| formula | space group | functional | volume [Å³/atom] | measured |
|---|---|---|---|---|
| Al23SnB8N32 | P1 | r2SCAN meta-GGA | 9.8 | - |
| cubic Y2RuAl | #225 | r2SCAN meta-GGA | 21.5 | - |
| 1T'-tantalum ditelluride | - | r2SCAN+D4 | 27.1 | volume 26.32 Å³/atom (diffraction) |
| hexagonal ThPtIn | #189 | r2SCAN meta-GGA | 23.3 | - |
| rhombohedral HfTi6S14 | #148 | HSE06+D3 | 20.2 | - |
| tetragonal Er7Os4Ag3 | #123 | r2SCAN meta-GGA | 20.6 | - |
| orthorhombic nickel arsenide (NiAs) | #63 | r2SCAN meta-GGA | 15.5 | NiAs (P63/mmc): volume 14.07 Å³/atom (diffraction) |
| orthorhombic CaHg2Cd3F12 | #25 | r2SCAN+rVV10 | 13.3 | - |
| monoclinic LiAl5O2N4 | #10 | r2SCAN meta-GGA | 10.3 | - |
| Ti7AlBi2O2 | I4/mmm | r2SCAN meta-GGA | 16.5 | - |
| orthorhombic Ni2RhGe3 | #65 | r2SCAN meta-GGA | 14.7 | - |
| hexagonal HoNb4Se8 | #194 | r2SCAN+rVV10 | 22.7 | - |
| hexagonal CoGa2Al6 | #189 | r2SCAN meta-GGA | 15.6 | - |
| monoclinic InPaO4 | #15 | r2SCAN meta-GGA | 12.9 | - |
| monoclinic KNbO2 | #8 | r2SCAN meta-GGA | 13.2 | - |
| rhombohedral AgZnInO3 | #160 | r2SCAN meta-GGA | 13.8 | - |
| monoclinic ZnB6N6 | #8 | r2SCAN meta-GGA | 11.3 | - |
| V7Te | F4132 | r2SCAN meta-GGA | 14.1 | - |
| triclinic MgHg2Cd8RuS12 | #1 | r2SCAN+rVV10 | 24.6 | - |
| monoclinic GeTa2O6 | #15 | DFT (PBEsol) | 12.7 | - |
| monoclinic Hf9Ti3Os8Pd8 | #12 | r2SCAN meta-GGA | 16.4 | - |
| monoclinic RuAsTe | #14 | r2SCAN+rVV10 | 19.7 | - |
| CoVO4 | Cmcm | r2SCANh | 10.5 | - |
| tetragonal Y16Bi15Te17 | #111 | r2SCAN+rVV10 | 29.5 | - |